First-principles data

## CoNiPd4Si3 in Amm2
DFT-PBEsol results
bulk modulus: 198 GPa

## CrGa2Ru3 in P-3m1, no. 164
DFT-r2SCAN results
density: 10.17 g/cm³
energy above competing phases: 2 meV/atom
cohesive energy: 4.93 eV/atom
states at Fermi level: 0.62 per eV per atom

## SrMn2PtTe6 in Pm
DFT-r2SCAN results
volume: 30.3 Å³ per atom

## TaMn6Pd in Amm2
DFT-r2SCAN results
formation energy: -0.06 eV per atom

## GeLa2Te4 in Cc, no. 9
r2SCAN+rVV10 results
formation energy: -1.36 eV per atom

## BLaRh in P4/nmm, no. 129
DFT-r2SCAN results
density: 6.92 g/cm³
energy above competing phases: 162 meV/atom
cohesive energy: 5.78 eV/atom
states at Fermi level: 0.54 per eV per atom

## Cs6Ge6MgSi2 in Pbca, no. 61
DFT-HSE06 results
magnetic moment: 0.00 μB per atom

## LiNi2Pd9Te2 in P4/mmm, no. 123
DFT-r2SCAN results
formation energy: -0.20 eV per atom

## Fe6Li9MnO32P8 in Pm, no. 6
r2SCAN+U results
shear modulus: 49 GPa
Young's modulus: 126 GPa

## Br2CdCl3 in P-1, no. 2
DD-r2SCANH with spin-orbit coupling results
calculated band gap: 3.60 eV

## Li2O6RuV in Pc, no. 7
DFT-r2SCAN results
magnetic moment: 0.00 μB per atom

## Tl2S in P-3m1
r2SCAN+rVV10 results
volume: 30.0 Å³ per atom
expt.: volume 28.71 Å³/atom (diffraction)